First-principles data

formula; symmetry; system; theory; remark; volume [Å3/atom]; expt.
Mo4Pd5Pt3; No. 5; -; PET-OMat-S (machine-learned potential); -; 15; -
Cr2Co3Cu; No. 123; -; r²SCAN; doubtful; 11; -
CrV2Te4; No. 12; -; MACE-MPA-0 (machine-learned potential); -; 24; -
Rh2Au; No. 164; -; r²SCAN-L; -; 15; -
CV2; No. 164; biaxial ε∥ = +2%, (11-20) plane; GFN1-xTB (tight binding); -; 11; unstrained CV2 (Pbcn): volume 10.99 Å³/atom (diffraction)
CaFe2Si2; No. 139; -1% [001] uniaxial strain; r²SCAN; doubtful; 16; -
Cd2HgSe3; P3m1; -; PET-OMAD-S (machine-learned potential); -; 28; -
Co4Ni; No. 71; -; PBEsol; -; 10; -
Nb4MoGe3; I4/mcm; -; PET-MAD-S 1.6 (machine-learned potential); -; 16; -
TiMnSb; P4/nmm; -; MACE-MPA-0 (machine-learned potential); -; 17; -
IrPd2; No. 139; at 4 gigapascals; r²SCAN; -; 14; -
CaZrPI; R3m; -; r²SCAN; -; 26; -
Fe6CoPd2Ni3; No. 99; -; PBEsol; -; 12; -
CrNi5C2N2; No. 8; at 1.5 gigapascals; r²SCAN; -; 9; -
Ti2W2N3; I4/mmm; -; PET-OMat-S (machine-learned potential); -; 11; -
LaZnAlGaPb; No. 99; -; PBEsol; -; 22; -
CaMgTi4O8; Amm2; -; MACE-MPA-0 (machine-learned potential); -; 11; -
K2CaTa2O7; No. 139; -; SevenNet-0 (machine-learned potential); -; 15; -
VCoGe; P42/mmc; -; PBEsol; -; 14; -
LuNi2TaO6; No. 146; -; PBEsol; -; 11; -
PbCrF6; No. 166; -; r²SCAN; -; 13; -
TiSe2; No. 136; -; LDA; -; 21; TiSe2 (P-3m1): volume 21.80 Å³/atom (diffraction)
Ge3S2Te4; No. 156; biaxial ε∥ = +1%, (0001) plane; r²SCAN+rVV10; -; 26; -
ordered MgS0.625Se0.25Te0.125; No. 156; -; r²SCAN; -; 25; -